According to HSE06, Ba₆MgZnO₈ (No. 155) has a computed energy gap of 3.46 eV.

According to WC, CaPbCdO₂Cl₂ (No. 8) has a computed energy gap of 2.89 eV.

According to DD-r2SCANH, CaAu₂GeS₄ (No. 23) has a computed energy gap of 2.41 eV.

According to HSE06, beta-tellurium trioxide (at p = 4 GPa) has a computed energy gap of 3.14 eV. Experimentally, TeO3 (VF3-type rhombohedral (phase I, beta-TeO3), R-3c) at ambient pressure has a band gap of 3.25 eV (powder).

At the HSE06+D3 level, Bi₂SSe₂ (No. 166) shows a computed energy gap of 0.90 eV.

According to HSE06, Cd₂Mg₅O₇ (No. 160) has a computed energy gap of 1.59 eV.

According to HSE06, FeB-type hafnium monosilicide (at p = 7.5 GPa) has a computed energy gap of 0.00 eV.

At the HSE06+D3(BJ) level, In₂H₂IBr₃ (No. 156) (fixed Sc₂H₂IBr₃ cell) shows a computed energy gap of 0.00 eV.

At the HSE06+D3(BJ) level, LuAuSTe (R-3m) shows a computed energy gap of 0.64 eV.

According to DD-RSH-CAM, Mg₄ZnCdS₆ (No. 12) (at p = 15 GPa) has a computed energy gap of 3.39 eV.

According to vdW-DF3-opt1, LaNi₃Si (No. 99) has a computed energy gap of 0.00 eV.

At the r2SCAN+rVV10 level, cubic perovskite strontium ferrate(IV) (No. 221) shows a computed energy gap of 0.00 eV. As measured, SrFeO3 (Pm-3m) has a band gap of 0.0 eV (film, ellipsometry).

At the GW (G₀W₀@HSE06) level, cubic perovskite barium zirconate ([001] axis strained by +2%, remaining dimensions unchanged) shows a computed energy gap of 5.08 eV. In experiments on unstrained BaZrO3 (cubic perovskite, Pm-3m), the band gap is 4.74 eV (UV-visible transmittance).

At the HSE06 level, 2H-indium arsenide (biaxially strained by -4.5% in the (0001) plane, cell otherwise fixed) shows a computed energy gap of 0.74 eV. Experimentally, InAs (wurtzite, P63mc) has a band gap of 0.48 eV (nanostructure, 10 K, polarized photocurrent spectroscopy).

According to M06-2X, barium tritelluride (BaTe₃) (No. 63) has a computed energy gap of 2.46 eV.

According to GW (G₀W₀@r2SCAN), BaHfAs₂O₈ (No. 12) has a computed energy gap of 7.00 eV.